Computed values

crystal	space group	system	functional	mean atomic volume [Å^3/atom]	experiment
tetragonal Cd₄Te₃Se	I-42m, no. 121	-	r2SCAN+rVV10	33	-
tetragonal Cu₄In	I4/m, no. 87	-	r²SCAN	13	-
tetragonal Fe₈Pt	I4/mmm, no. 139	-	r²SCAN	12	-
BaHo2O4	Pnma	-	r²SCAN	15	-
monoclinic GePN₃	P2₁, no. 4	-	HSE	12	-
tetragonal CaMgGa₃	I-4m2, no. 119	-	r²SCAN	21	-
monoclinic Mg₁₅BeW₈O₄₀	Cm, no. 8	-	r2SCANh	12	-
RbCd4As3	R-3m	-	r²SCAN	27	volume 26.70 Å³/atom (200 K, diffraction)
tetragonal LaRhBi₂	P4/nmm, no. 129	-	r2SCAN+rVV10	26	-
orthorhombic Cu₂CdSnTe₂S₂	Fmm2, no. 42	-	r²SCAN	25	-
orthorhombic Ca₇Au₃	Pbca, no. 61	-	r²SCAN	31	volume 31.17 Å³/atom (diffraction)
orthorhombic CoB	Cmcm, no. 63	no spin	r2SCAN+rVV10	8	CoB (Pnma): volume 7.86 Å³/atom (diffraction)